Calculated properties

* Ge₂Sn₅Si (R3m): DFT-PBEsol calculated density 5.353 g/cm^3, average nearest-neighbor distance 2.653 Å, lattice constant a 4.380 Å, lattice parameter c 42.96 Å, mean nearest-neighbour (NN) distance of silicon for a coordination number of 4 2.639 Å, mean nearest-neighbour (NN) distance of tin for a coordination number of 4 2.703 Å
* 2H-SnS2 (P-3m1), sheet, 2 layers: DFT (LDA) E_vac − E_CBM 5.57 eV [observed: SnS2 (P-3m1): electron affinity = 4.24 eV]
* InBr (indium(I) bromide) (Cmcm), point defect Cd_In, 1 of 12 replaced: HSEsol (remark: doubtful) theoretical largest gap near E_F 0.575 eV [observed: InBr (Cmcm): band gap = 2.13 eV (an indirect exciton gap, at 2 K, by wavelength-modulated absorption, on a single crystal)]
* Cd₂SbPS₆ (Cm): PET-MAD-S 1.6+D3(BJ) (machine-learned potential) bulk modulus K 31 GPa
* CdZnCl₄ (C2/m): PBE+D3(BJ) (remark: doubtful) direction-averaged hole mass m_h (harmonic mean) 1.365 m_0
* TiMoNi4 (F-43m), neutral Mo-on-Ti antisite, 24-atom cell: SCAN electronic DOS in a window of about ±0.4 eV centered on the Fermi energy 1.015 states/eV per atom, spin polarization near the Fermi level 5.96 %, net magnetic moment of the simulation cell (spin only) 8.684 Bohr magnetons, maximum site-projected spin moment 0.744 Bohr magnetons
* AgInS2 (P3m1), (11-20) surface, 4.1 Å film: DFT-PBEsol E_vac − E_CBM 3.92 eV
* TaWCN (Pmm2), B substituting for C, 1 in 8: DFT-r2SCAN electronic DOS in a window of about ±0.4 eV centered on the Fermi energy 0.145 states/eV per atom
* AgCuSn(0 0 1) surface (I4/mmm), 6.4 Å thick layer: DFT-PBE (remark: doubtful: the k-mesh, or the interpolation on it, may be too coarse) electronic DOS in a window of about ±0.2 eV centered on the Fermi energy 0.251 states/eV per atom
* In₂GaAs₃(1 0 0) surface (Imm2), 4.2 Å thick layer: DFT-PBEsol E_vac − E_CBM 3.63 eV
* Pt₂SeS₃, two-dimensional crystal: DFT-PBEsol (remark: doubtful) E_vac − E_CBM 4.75 eV
* Co2NiSi6 (I4/mmm), (100) surface, 5.6 Å film: DFT-PBEsol average nearest-neighbor distance 2.265 Å, height difference between the highest and lowest nuclei in the film 4.106 Å, closest atom–atom distance 2.230 Å
* Ta3Nb2VN6 (P3): revTPSS (remark: doubtful: it includes the strain energy of another functional's geometry) alloy formation enthalpy from the P-6 parent compounds TaVN₂ and TaNbN₂ 9.153 meV per atom
* Pt₅S₂Se₈ (P-3m1): DFT-r2SCAN electronic DOS in a window of about ±0.4 eV centered on the Fermi energy 0.207 states/eV per atom
* CrTaC₂(10-10) surface (R-3m), 3.6 Å thick layer: PW91 total magnetic moment per atom 0.32 Bohr magnetons per atom
* W₅Mo₃ (C2/m): DFT-PBEsol electronic DOS in a window of about ±0.4 eV centered on the Fermi energy 0.531 states/eV per atom